- SnMoS4 (P3m1): rev-vdW-DF2 atomic volume 20.4 Å³/atom
- SrSiN₂ (P4/nmm, No. 129): PET-MAD-S 1.6 (machine-learned potential) atomic volume 12.6 Å³/atom [experiment: SrSiN2 (P21/c): volume 13.71 Å³/atom (150 K, diffraction)]
- CaSrHg2 (Fm-3m): PBEsol atomic volume 28.3 Å³/atom
- HfSSe (P3m1, No. 156), ε_[112̄0] = -1%, uniaxial: PBE+D3(BJ) atomic volume 22.7 Å³/atom
- TaGa (P4/mmm, No. 123): PBE atomic volume 16.6 Å³/atom
- SrIn2Ag (P4/mmm), +1.5% uniaxial strain along [100]: PBE atomic volume 27.0 Å³/atom
- InGa₃P₂As₂ (Pmm2, No. 25): PBEsol atomic volume 22.6 Å³/atom
- Cr₂Tl (I4/mmm, No. 139), ε_[001] = +0.5%, uniaxial: SevenNet-0 (machine-learned potential) atomic volume 16.2 Å³/atom
- Sn2SiGe3 (Cm), +1.5% uniaxial strain along [010]: r2SCAN atomic volume 26.3 Å³/atom
- Ti5Nb2NiSi8 (Pm), -1% biaxial strain in the (001) plane: r2SCAN atomic volume 14.6 Å³/atom
- Rb2CoSe2 (Ibam): PBEsol (remark: not the ground state) atomic volume 30.0 Å³/atom
- PtIrAlAs (Pmn21): PBE atomic volume 16.2 Å³/atom
- ordered Si₀.₁₂₅Ge₀.₈₇₅ (Amm2, No. 38): GFN1-xTB (tight binding) atomic volume 24.0 Å³/atom
- γ-TiH (P42/mmc), -1.2% biaxial strain in the (001) plane: MACE-MPA-0 (machine-learned potential) atomic volume 9.9 Å³/atom
- ThLa (Pm3̄m, No. 221): PBEsol atomic volume 31.8 Å³/atom
- B2 CoGa (Pm-3m), -3% biaxial strain in the (001) plane: r2SCAN atomic volume 11.4 Å³/atom [experiment: unstrained CoGa (Pm-3m): volume 11.92 Å³/atom (diffraction)]